Calculated properties

compound; symmetry; system; method; remark; result; experiment
Fe5Ga2Ni; #139; -3% biaxial strain in (100), no Poisson relaxation; r2SCAN; -; wavenumber of the lowest-lying optical phonon at the Brillouin zone centre (negative if imaginary) 112.8 1/cm; -
Ga4HfSc3Ta4; #107; -3% axial strain in the [100] direction; HSE06; doubtful; total energy per atom referenced to zero strain 16.21 meV per atom; -
Pd3Hf; Pm-3m; -; LDA; -; calculated E_g 0.00 eV; -
AlFeLa2O6; #87; +3% biaxial strain in (001), no Poisson relaxation; PBEsol; "not the ground state; doubtful: two programs disagree under PBEsol"; magnetic moment per atom 0.50 Bohr magnetons per atom; -
LiAl3As2Se2; P-4m2; -; r2SCAN; -; heat of formation -0.94 eV/atom; -
PdSe; P42/mmc; at 1.5 GPa; HSE06; -; mean atomic volume 21.5 Å³ per atom; PdSe (P42/mbc) at ambient pressure: volume 19.50 Å³/atom (153 K, diffraction)
Mg4ScAg; P4/mmm; -; r2SCAN+rVV10; -; mean atomic volume 21.0 Å³ per atom; -
dilithium peroxide; #189; pressurized to 3 GPa; PET-OMat-S (machine-learned potential); -; mean atomic volume 8.1 Å³ per atom; LiO (P63/mmc) at ambient pressure: volume 8.37 Å³/atom (diffraction)